Experiment gives LaOBr (P4/nmm) an optical gap of 5.35 eV (powder, diffuse reflectance edge). tetragonal lanthanum oxybromide [P4/nmm, No. 129] was studied in HSE06+D3, where its calculated minimum direct energy gap equals 5.07 eV.
Within PET-OMAD, harmonic, on a structure that the potential relaxed and DFT didn't, β-caesium sulfate (remark: without LO-TO splitting) is found to have a highest optical phonon frequency at Γ of 1110 cm-1.
Within DFT (r2SCAN), alpha-MnS [Fm-3m] is found to have a calculated band gap Eg of 1.72 eV.
As measured, Hf2InC (P63/mmc) has a = 3.31 Å (powder, X-ray diffraction). hafnium indium carbide MAX phase [P6_3/mmc, No. 194] was studied in MS2, where its length of lattice vector a equals 3.292 angstrom and its lattice constant c equals 14.706 angstrom.
Experimentally, Nd4InSbS9 (tetragonal) has a band gap of 2.12 eV. tetragonal Nd4InSbS9 [P4_32_12, No. 96] (geometry: r2SCAN) was studied in G0W0 from r2SCAN (remark: 4f levels left out), where its calculated band gap Eg equals 3.55 eV.
Experiment gives Bi2S3 (Pnma) a volume of 25.11 Å³/atom (diffraction). Within PBE+D3, bismuthinite (bismuth(III) sulfide) is found to have a cell volume per atom of 24.3 Å^3/atom.
When NiI2 (R-3m) is measured, the ordered moment is 1.6 μB (for Ni, at 4.2 K). Within r2SCANh, CdCl2-type nickel(II) iodide is found to have a spin magnetic moment μS on the nickel atom of 1.51 Bohr magnetons.
Experimentally, Co3S4 (Fd-3m) has a volume of 14.84 Å³/atom (diffraction). Within HSEsol, Co3S4 [Fd-3m] is found to have a cell volume per atom of 15.0 Å^3/atom.
When CrSb2 (Pnnm) is measured, the Debye temperature is 281 K (orthorhombic marcasite, single crystal, calorimetric, heat capacity). marcasite-type chromium diantimonide was studied in vdW-DF3-opt2, where its compressional wave velocity vp equals 4.40 km/s, its S-wave velocity VS equals 2.60 km/s and its T_Debye equals 301 K.
Measurements on KCl (Fm-3m) find an electronic permittivity of 2.1 (NaCl type, infrared reflectivity oscillator fit). rock-salt potassium chloride (structure relaxed with r2SCAN+D4) was studied in DFT (r2SCAN), where its high-frequency relative permittivity equals 2.26.
tetragonal osmium dioxide [P4_2/mnm, No. 136] was studied in revPBE+D3, where its calculated band gap Eg equals 0.00 eV.
hexagonal chromium gallium carbide [P6_3/mmc, No. 194] was studied in r2SCANh, where its c33 equals 260 GPa, its c44 equals 97.0 GPa and its c66 equals 94.4 GPa.
monoclinic Zn2MoO4(TeO3) [P2_1, No. 4] was studied in hybrid DFT (HSE06), where its calculated band gap Eg equals 4.88 eV.
Within PBE0, PbBi2S4 [Pnma] (remark: it relaxed far from the starting structure) is found to have a calculated band gap Eg of 2.12 eV.
Within r2SCAN+D4, LaVO4 [P21/c] (remark: the highest polar mode's) is found to have a TO phonon frequency at Γ of 889 cm-1.
As measured, Cs2AgSbCl6 (Fm-3m) has a volume of 30.32 Å³/atom (213 K, diffraction). Within optB88-vdW, Cs2AgSbCl6 double perovskite [Fm-3m] is found to have a cell volume per atom of 30.6 Å^3/atom.
In the lab, ReSi (P213) shows a volume of 13.61 Å³/atom (diffraction). Within BLYP, ReSi [P213] is found to have a cell volume per atom of 14.5 Å^3/atom.
orthorhombic antimony selenoiodide [Pnma, No. 62] was studied in r2SCAN+D4 (remark: the highest of several in any direction), where its long-wavelength LO phonon frequency ωLO equals 224 cm-1.
Within r2SCAN+rVV10, Ti3AlC2 [P63/mmc] is found to have an E_form of -0.90 eV/atom.
Experimentally, LaSe (Fm-3m) has a formation enthalpy of -398.5 kJ/mol (298.15 K, derived from measured atomisation enthalpy, Knudsen effusion mass spectrometry). rock-salt lanthanum monoselenide was studied in hybrid DFT (HSE06), where its E_form equals -2.21 eV/atom.
In the lab, LaRu4P12 (Im-3) shows a = 8.056 Å. Within BLYP, skutterudite LaRu4P12 is found to have a length of lattice vector a of 8.266 angstrom.
Within B3LYP, vacancy-ordered double perovskite cesium tin(IV) bromide (lattice parameters and atomic positions from r2SCAN+rVV10) is found to have a calculated band gap Eg of 2.61 eV.
Within vdW-DF-cx, CsGdCdSe3 [Cmcm] is found to have a spin magnetic moment μS on the gadolinium atom of 6.89 Bohr magnetons.
Experiment gives AgInS2 (I-42d) a band gap of 1.88 eV (chalcopyrite, 300 K, direct). tetragonal AIS (geometry: r2SCAN) was studied in r2SCAN with independent particles and HSE06's gap, where absorption reaches 1 per μm, where its calculated optical gap E_opt equals 1.58 eV.